With PET-OMat-S (machine-learned potential), we obtain for Ba2Al4AsP3 (P21, monoclinic) (-0.5% [100] uniaxial strain) an average volume per atom of 25.2 Å3/atom. With SevenNet-l3i5 (machine-learned potential), we obtain for V2WCN2 (Pm, monoclinic) an average volume per atom of 10.1 Å3/atom. With PET-OMAD-S (machine-learned potential), we obtain for YSc2InN4 (Cm) (+1% uniaxial strain along [100]) an average volume per atom of 12.4 Å3/atom. Calculations on ε-Ti2N (P42/mnm, tetragonal) (+3% [100] uniaxial strain) with GFN1-xTB (tight binding) yield an average volume per atom of 12.1 Å3/atom. Experimentally, unstrained Ti2N (P42/mnm) has a volume of 12.37 Å³/atom (diffraction).